Computed values

Within CHGNet 0.3.0+D3(BJ) (machine-learned potential), Cd2MnS3 [Imm2, #44] (under uniaxial strain of +2.25% in the [010] direction) is found to have a volume of 23.6 Å3/atom.
Within PBE+U, BaTiO3 [Amm2, #38] is found to have a volume of 13.4 Å3/atom. As measured, it has a volume of 12.85 Å³/atom (diffraction).
Co3IrSi8 [C2/m, #12] was studied in PET-OMat-S (machine-learned potential), where its volume equals 13.6 Å3/atom.
Within r2SCAN, MnFe2Ni3 [Pmmm, #47] (under biaxial strain of +1.5% in the (100) plane) (remark: doubtful: it relaxed to a cell whose proportions differ from the given one's by over 8%) is found to have a volume of 11.8 Å3/atom.
Within PBEsol, Cu2ZnGeSe4 [I-4, #82] (under biaxial strain of -1.5% in the (001) plane) is found to have a volume of 21.2 Å3/atom. Experiment gives unstrained Cu2ZnGeSe4 (I-42m) a volume of 21.73 Å³/atom (diffraction).
Within r2SCAN, K2ZrWO6 [P4/mmm, #123] (at 12 GPa) is found to have a volume of 12.5 Å3/atom.
Within r2SCAN, TaReSi [Ima2, #46] is found to have a volume of 14.9 Å3/atom.
Within PBEsol, Ga2AlAs3 [P3m1, #156] is found to have a volume of 22.8 Å3/atom.
Within r2SCAN+rVV10, rock-salt PbSe [Fm-3m] (+3% uniaxial strain along [110]) is found to have a volume of 29.3 Å3/atom. Experimentally, unstrained PbSe (Fm-3m) has a volume of 28.45 Å³/atom (120 K, diffraction).
Within PET-MAD-S 1.6 (machine-learned potential), Li4SrSe2Br2 [P4/mmm, #123] is found to have a volume of 25.7 Å3/atom.
Within r2SCAN, hexagonal Ni3N is found to have a volume of 9.6 Å3/atom.
alpha-LiAlO2 [R-3m] (+0.8% uniaxial strain along [1-100]) was studied in PBE, where its volume equals 8.3 Å3/atom. Experiment gives unstrained LiAlO2 (P41212) a volume of 10.52 Å³/atom (diffraction).
BaFe2ZrO6 [R3, #146] was studied in MACE-MPA-0 (machine-learned potential), where its volume equals 12.9 Å3/atom.
Cs2CuBiF6 [P4/mmm] was studied in PBEsol, where its volume equals 19.9 Å3/atom.
cubic CsPbBr3 (under uniaxial strain of -1.5% in the [110] direction) was studied in r2SCAN, where its volume equals 41.6 Å3/atom. In experiments on unstrained CsPbBr3 (Pm-3m), the volume is 40.45 Å³/atom (diffraction).
NaBiS2 [R-3m, #166] (under uniaxial strain of +3% in the [11-20] direction) was studied in PBEsol, where its volume equals 23.8 Å3/atom.